Simulation summary

Calculations on Sc2O3 in R-3c, #167 (at a pressure of 10 GPa) with DFT (PBE) yield an average volume per atom of 11.3 Å^3/atom. As measured, Sc2O3 (Ia-3) at ambient pressure has a volume of 11.92 Å³/atom (diffraction).
Calculations on HAlO2 in Pmn21 (at 2.5 GPa) with DFT (PBE) yield an average volume per atom of 7.1 Å^3/atom. As measured, HAlO2 (Pmn21) at ambient pressure has a volume of 7.05 Å³/atom (diffraction).
With SevenNet-l3i5 (machine-learned potential), we obtain for PtAg3 in Pm-3m, #221 an average volume per atom of 17.3 Å^3/atom.
With DFT (PBEsol), we obtain for ordered Sn0.25Ge0.75Te in C2/m, #12 an average volume per atom of 27.1 Å^3/atom.
Calculations on CdZn3S2Se2 in Cmm2 with DFT (PBEsol) yield an average volume per atom of 22.1 Å^3/atom.
Calculations on NaCl-type ScSb with revPBE yield an average volume per atom of 26.0 Å^3/atom. When ScSb (Fm-3m) is measured, the volume is 25.05 Å³/atom (diffraction).
Calculations on TaNbAsP in Imm2, #44 (biaxially strained by +0.8% in the (001) plane) with PET-OMAD-S (machine-learned potential) yield an average volume per atom of 16.5 Å^3/atom.
With DFT (PBEsol), we obtain for L10 AuCu in P4/mmm an average volume per atom of 14.2 Å^3/atom. When AuCu (P4/mmm) is measured, the volume is 14.39 Å³/atom (diffraction).
With AM05, we obtain for Ta2NbMoP4 in P3m1, #156 (biaxially strained by +1.5% in the (0001) plane) an average volume per atom of 15.3 Å^3/atom.
With DFT-LDA, we obtain for ordered GeS0.25Te0.75 in Pm, #6 an average volume per atom of 24.2 Å^3/atom.
With DFT (PBEsol), we obtain for LaYTi2O6 in P4/mmm, #123 an average volume per atom of 11.6 Å^3/atom.
Calculations on BC8 C with GFN1-xTB (tight binding) yield an average volume per atom of 5.4 Å^3/atom. In the lab, C (Fd-3m) shows a volume of 5.67 Å³/atom (diffraction).
With WC, we obtain for TlInS2-III an average volume per atom of 23.7 Å^3/atom. When it is measured, the volume is 23.43 Å³/atom (diffraction).
With r2SCAN meta-GGA, we obtain for GaP in R-3m, #166 (biaxially strained by -0.5% in the (11-20) plane) an average volume per atom of 20.2 Å^3/atom. When unstrained GaP (F-43m) is measured, the volume is 20.24 Å³/atom (diffraction).
With PET-OMAD-S (machine-learned potential), we obtain for delafossite CuRhO2 (biaxially strained by +1.2% in the (0001) plane) an average volume per atom of 11.7 Å^3/atom. When unstrained CuRhO2 (R-3m) is measured, the volume is 11.71 Å³/atom (diffraction).
With MACE-MPA-0 (machine-learned potential), we obtain for cubic perovskite CsPbF3 (biaxially strained by -1% in the (001) plane) an average volume per atom of 23.3 Å^3/atom. When unstrained CsPbF3 (Pm-3m) is measured, the volume is 22.12 Å³/atom (diffraction).
Calculations on TiTa2Nb2N5 in R3m, #160 with PET-OMat-S (machine-learned potential) yield an average volume per atom of 10.7 Å^3/atom.
Calculations on RhCuAl4 in P4/mmm (at 2.5 GPa) with r2SCAN meta-GGA yield an average volume per atom of 16.1 Å^3/atom.
Calculations on Ti2Ni2Cu2Al9 in P3m1, #156 with EAM (force field) yield an average volume per atom of 16.9 Å^3/atom.
Calculations on Ba3La2Bi3 in P-4m2, #115 with MACE-MPA-0 (machine-learned potential) yield an average volume per atom of 43.0 Å^3/atom.
Calculations on EuAl2B2O7 in R-3c, #167 with PBE+U yield an average volume per atom of 14.4 Å^3/atom.
With MACE-MPA-0+D3(BJ) (machine-learned potential), we obtain for orthorhombic-I HfO2 an average volume per atom of 11.6 Å^3/atom. In experiments on HfO2 (Pbca), the volume is 11.04 Å³/atom (diffraction).
With DFT (PBE), we obtain for Li16Ta2N8O in R-3 (+1.5% biaxial strain in the (0001) plane) an average volume per atom of 9.9 Å^3/atom.
Calculations on MoNbCo6 in P4/mmm, #123 with SevenNet-l3i5 (machine-learned potential) yield an average volume per atom of 11.9 Å^3/atom.